Simulation summary

As measured, MoSrO4 (I41/a) has a refractive index of 1.91 (at 589 nm). scheelite-type MoSrO4 (I41/a) was studied in HSE06+BSE, where its Eb (lowest direct exciton) equals 1.750 eV, its spectral position of the lowest-energy bright exciton equals 3.851 eV and its n_BSE(589 nm) equals 2.022.
Within AK13, GaInCdSe2Te2 (C2) (under 2 GPa) is found to have a calculated band gap of 2.0 eV.
Within HISS, Pd3Te2 (R32) is found to have a volume of 21 Å3/atom.
Within PBEsol, AuSbSn (F-43m) is found to have a ΔHf of -0.1 eV atom⁻¹.
Within HSE06, ZnRhHf4 (P4/mmm) is found to have a ΔHf of -0.5 eV atom⁻¹.
Within HSE06, ZrLaB4 (P6/mmm) is found to have a density of states N(E) averaged over approximately EF ± 0.2 eV of 0.225 states/eV per atom.
Ca2SrTe3 (P-3m1) was studied in PBEsol, where its εs equals 12.
Within r2SCAN, TaWRu (Amm2) is found to have a density of 16.28 g cm⁻³, a nearest-neighbor distance averaged over all atoms of 2.676 Å, a unit-cell parameter a of 3.153 Å, a cell length b of 4.423 Å, a unit cell dimension c of 13.63 Å and an average distance from the Ru site to its 8 nearest neighbors of 2.761 Å.
Al2Co (I4/mmm) was studied in optPBE-vdW (remark: without LO-TO splitting), where its top zone-centre optical mode equals 449 cm⁻¹.
Within r2SCAN, RuAsP (Pmn21) (+3% isotropic strain within the (001) plane) is found to have a volume of 16 Å3/atom.
When unstrained GeO2 (P42/mnm) is measured, the volume is 9.20 Å³/atom (diffraction). α-cristobalite GeO2 (P41212) (-1% isotropic strain within the (100) plane) was studied in rev-vdW-DF2, where its volume equals 14 Å3/atom.
Within PBEsol, Sc2SnTe4 (Cmmm) (remark: without LO-TO splitting) is found to have a top zone-centre optical mode of 210 cm⁻¹.
Within r2SCAN, Ag2Al2SSe3 (C2) (+3.6% uniaxial strain along [100]) is found to have a lowest Γ-point phonon frequency excluding acoustic modes (imaginary reported as negative) of 30.22 cm⁻¹, a one-third of the trace of the high-frequency dielectric tensor of 5.912 and a directionally averaged long-wavelength refractive index of 2.432.
Within PBEsol, Al2ZnCu4Hf (P4/mmm) is found to have an elastic stiffness c33 of 177.5 GPa, an elastic stiffness c44 of 81.16 GPa, a ν (Hill average) of 0.306, a longitudinal sound speed in the polycrystalline material of 5.094 km/s, an isotropic aggregate VS of 2.691 km/s and a ΘD (elastic) of 374.4 K.
IrHfLiSi (F-43m) was studied in HSE06, where its calculated min. direct gap equals 3.089 eV.
Within PBEsol, Hf2Ti3Pt (R-3m) (remark: without LO-TO splitting) is found to have a top zone-centre optical mode of 365 cm⁻¹.
Within HSE06, Fe3Cu3Sb2As (P-6) (remark: not the ground state) is found to have a density of states N(E) averaged over approximately EF ± 0.2 eV of 0.252 states/eV per atom, a spin polarization near the Fermi level of 27.64 % and a largest atomic spin magnetic moment of 3.266 μ_B.
BaAlGaSn2 (I-4m2) was studied in PBEsol, where its density of states N(E) averaged over approximately EF ± 0.2 eV equals 0.433 states/eV per atom, its elastic stiffness c11 equals 41.52 GPa, its elastic stiffness c12 equals 44.27 GPa, its elastic stiffness c13 equals 43.14 GPa, its elastic stiffness c33 equals 46.67 GPa and its elastic stiffness c44 equals 1.34 GPa.
Pb2CdSeS2 (C2/c) was studied in PBEsol (remark: doubtful: it relaxed to a cell whose proportions differ from the given one's by over 8%), where its volume equals 25 Å3/atom.
AuMgSrSiGe (C2221) was studied in BLYP, where its density of states N(E) averaged over approximately EF ± 0.4 eV equals 0.244 states/eV per atom.
Within PBEsol, half-Heusler RhHfAs is found to have a largest normal-mode wavenumber at the simulation cell's Brillouin-zone center of 217.4 cm⁻¹.
InRh2Ta2 (I4/mmm) was studied in PBEsol, where its volume equals 17 Å3/atom.
Within r2SCAN, Ge4S2SeTe (Cm) (remark: doubtful: it relaxed to a cell whose proportions differ from the given one's by over 8%; without LO-TO splitting) is found to have a top zone-centre optical mode of 274 cm⁻¹.
LiZrMg2 (P4/mmm) (in the unit cell of Mg2ZrCu) was studied in PBEsol, where its phonon-limited basal-plane resistivity at 300 K equals 17.88 uOhm cm, its phonon-limited electrical resistivity ρc at 300 K equals 49.39 uOhm cm, its electron-phonon mass enhancement parameter λ equals 0.571 and its electron mean free path at 300 K equals 5.787 nm.